MnPd6Ta (P4/mmm, #123) (P = 10 GPa) was studied in r²SCAN, where its atomic volume equals 14.4 Å³/atom.

NbRhCu2Ni2 (Imm2) was studied in PBEsol, where its atomic volume equals 12.2 Å³/atom.

Within PBEsol, LaTlSeTe (P-6m2) is found to have an atomic volume of 33.3 Å³/atom.

Within HSE06+D3, TiBr2Cl (Amm2) is found to have an atomic volume of 28.4 Å³/atom.

Within PBEsol, Cu7Fe (I4/mmm, #139) is found to have an atomic volume of 11.4 Å³/atom.

Within PET-OMat-S (machine-learned potential), NaMg2AlSeS3 (Cm) is found to have an atomic volume of 24.1 Å³/atom.

Co3CuAl4 (P4/mmm) was studied in r²SCAN, where its atomic volume equals 11.6 Å³/atom.

Within HSE06+D3, BrFeN3O3 (P63mc, #186) (P = 3 GPa) is found to have an atomic volume of 15.4 Å³/atom.

Be4Mg3S3Te4 (R3m, #160) was studied in PET-OMat-S (machine-learned potential), where its atomic volume equals 23.2 Å³/atom.

Within SevenNet-0 (machine-learned potential), A15 Cr3Rh is found to have an atomic volume of 12.5 Å³/atom.

Within WC, CuGaMg4 (I422, #97) is found to have an atomic volume of 18.9 Å³/atom.

Within GAM, Hg3SSe5Zn3 (P3m1, #156) ((0001) plane strained biaxially by +1.2%) is found to have an atomic volume of 28.5 Å³/atom.

Within r2SCAN+SOC, Y3Ga2SiGe (Cm) is found to have an atomic volume of 21.9 Å³/atom.

Within r²SCAN, WV3O8 (Cmmm) (-2% biaxial strain in the (001) plane) is found to have an atomic volume of 10.1 Å³/atom.

InGa6As7 (R3m) (-2.4% biaxial strain in the (0001) plane) was studied in HSE06, where its atomic volume equals 22.7 Å³/atom.

CdI2-type SiS2 (P-3m1) was studied in rev-vdW-DF2, where its atomic volume equals 18.2 Å³/atom. In experiments on SiS2 (I-42d), the volume is 21.34 Å³/atom (diffraction).